At the B3PW91 level, CsCl-type muriate of potash (on the lattice of TlCl) shows a calculated band gap of 6.56 eV. Experimentally, unstrained KCl (phase not stated) has a band gap of 8.7 eV (crystal band edge).
According to DFT (PBEsol), rhombohedral yttrium monoaluminate (YAlO3) (space group R-3c, #167) (+0.5% biaxial strain in the (0001) plane) has a cell parameter a of 5.283 angstrom, a cell parameter along the c axis of 12.56 angstrom, a volumetric mass density of 5.377 g/cm^3, a nearest-neighbor distance averaged over all atoms of 1.962 angstrom, a d_min(O–first shell) of 1.894 angstrom and a d_max from O to its first coordination shell of 1.894 angstrom. In the lab, unstrained YAlO3 (perovskite, Pnma) shows a density of 5.35 g/cm³ (from unit-cell volume).
At the DFT (PBE) level, tetragonal CdPbSe2 (space group P-4m2, #115) shows an enthalpy of formation of -0.48 eV per atom.
At the DFT (PBE) level, cubic ZrO2 (space group Fm-3m) (at 9 GPa) shows a cell parameter a of 5.043 angstrom, a volumetric mass density of 6.383 g/cm^3, a nearest-neighbor distance averaged over all atoms of 2.183 angstrom, a d_min(Zr–first shell) of 2.183 angstrom, a d_max from Zr to its first coordination shell of 2.183 angstrom and a volumetric strain of -3.453 %. In the lab, ZrO2 (cubic, Fm-3m) at ambient pressure shows a = 5.11 Å and a density of 5.89 g/cm³ (single crystal, synthetic gem cubic zirconia).
According to DFT (LDA), gallium(III) antimonide (GaSb) (+2% uniaxial strain along [110]) (remark: doubtful: the gap is so narrow that the bands may be crossed or inverted) has a calculated band gap of 0.04 eV. In the lab, unstrained GaSb (zinc blende, F-43m) shows a band gap of 0.72 eV (300 K, optical absorption).
According to DFT (PBEsol), monoclinic ordered In0.625Al0.375N (space group C2/m, #12) (+1% biaxial strain in the (010) plane) has an electron effective mass m* of 0.15 m_0.
At the PET-OMat-S (machine-learned potential) level, orthorhombic Ag3CuIn8 (space group C222, #21) (-2.4% uniaxial strain along [100]) (remark: doubtful: it relaxed to a cell whose proportions differ from the given one's by over 8%) shows a volume per atom of 22.5 Å3/atom.
According to DFT (PBE), TaNbN2 (space group Pm) (+1% biaxial strain in the (001) plane) has a d_max from Ta to its first coordination shell of 2.258 angstrom and a strain perpendicular to the (001) plane of -0.565 %.
According to DFT (PBEsol), D022 Mn3Ga has an enthalpy of formation of -0.08 eV per atom.
According to DFT (PBE), hexagonal InGaO3 (-1.5% uniaxial strain along [0001]) has a calculated band gap of 1.19 eV. Measurements on unstrained InGaO3 (β-Ga2O3 type, C2/m) find a band gap of 3.3 eV (approximate).
At the CHGNet 0.3.0 (machine-learned potential) level, tetragonal BaMnSb2 (space group I4/mmm, #139) (-2.4% biaxial strain in the (100) plane) shows a ΔE vs. the undeformed cell of 4.477 meV/atom and an average in-plane stress (tensile positive) of -0.979 GPa.
At the DFT (PBEsol) level, trigonal Sc2GaN3 (space group P-3m1, #164) (on the lattice of Sc2InN3) shows a lowest q = 0 optical phonon frequency ν_opt (minus sign if imaginary) of 65.39 1/cm and an ε_∞ (isotropic average) of 10.04.
According to MACE-MPA-0 (machine-learned potential), cubic ordered Rb0.5K0.5Au (space group Fm-3m, #225) (at 1 GPa) (remark: without LO-TO splitting) has a top zone-centre optical mode of 107 1/cm.
At the DFT (PBE) level, Ag2Cu7Sn2In (space group P3m1) shows a volumetric mass density of 8.961 g/cm^3, a nearest-neighbor distance averaged over all atoms of 2.668 angstrom, a cell parameter a of 4.448 angstrom, a cell parameter along the c axis of 10.95 angstrom and an avg. NN distance at the In site (14 neighbors) of 2.887 angstrom.
At the DFT (r2SCAN) level, CsCl-type LaHg (+3% biaxial strain in the (001) plane) shows a volume per atom of 30.0 Å3/atom. Experimentally, unstrained LaHg (Pm-3m) has a volume of 28.25 Å³/atom (diffraction).
At the PW91 level, hexagonal ordered Mg0.75Zn0.25Se (space group P-6m2, #187) shows a volume per atom of 24.6 Å3/atom.